Calculated properties

compound & space group & system & expt. & method & remark & total magnetic moment per atom [Bohr magnetons per atom] \\
\hline
Co & Fm-3m & - & net moment = 1.75 μB/atom (extrapolated to 0 K, by extrapolation from cubic alloys) & DFT (PBE) & - & 1.64 \\
tetragonal Fe$_2$CoPd(110) surface & P4/mmm, tetragonal & 5.8 Å film & - & DFT (PBE) & - & 1.99 \\
MnFeNi2 & I-4m2 & (100) surface, 3.6 Å film & - & DFT (PBEsol) & - & 2.13 \\
FeB & - & (001) film, about 7 Å thick, with Ga for the outermost B & - & DFT (PBEsol) & - & 0.63 \\
FePt & - & slab cut parallel to the (110) plane, about 11 Å thick ({100} on the underlying cubic axes), with Ni for the outermost Fe & - & DFT (PBEsol) & - & 1.26 \\
L21 TiCo$_2$Mn(110) surface & - & 6.2 Å film & - & PW91 & - & 1.08 \\
trigonal Co$_2$Pd(11$\bar{2}$0) surface & P$\bar{3}$m1, trigonal & 5.3 Å film & - & DFT-LDA & - & 1.31 \\
CoFe & Cmme & - & CoFe (ordered CsCl type, Pm-3m): saturation moment per atom = 2.5 μB (298 K, atomically ordered, approximate value) & PW91 & - & 2.08 \\
orthorhombic Mn$_2$CoCuAl$_4$ & Pmmm, orthorhombic & - & - & DFT (PBEsol) & - & 0.52 \\
orthorhombic Ni$_3$Pd(100) surface & Pmmn, orthorhombic & 6.3 Å film & - & DFT (PBE) & - & 0.63 \\
orthorhombic VTaO$_4$ & F222, orthorhombic & - & - & SCAN & - & 0.33 \\
FeCoPt & Imm2 & (100) surface, 3.9 Å film & - & DFT (PBEsol) & - & 1.77 \\
tetragonal Sr$_2$FeO$_3$Cl(100) surface & P4/nmm, tetragonal & 3.9 Å film & - & HSEsol & not the ground state & 0.71 \\
monoclinic FeCo$_2$Pt$_3$(010) surface & C2/m, monoclinic & 5.7 Å film & - & WC & - & 1.45 \\
LiMnPO4 & I-4 & (100) surface, 12.1 Å film & - & DFT (PBEsol) & - & 0.71 \\
trigonal H$_2$NiO$_2$ & P$\bar{3}$m1, trigonal & 2D sheet, 2 layers & - & HSE03 & - & 0.40 \\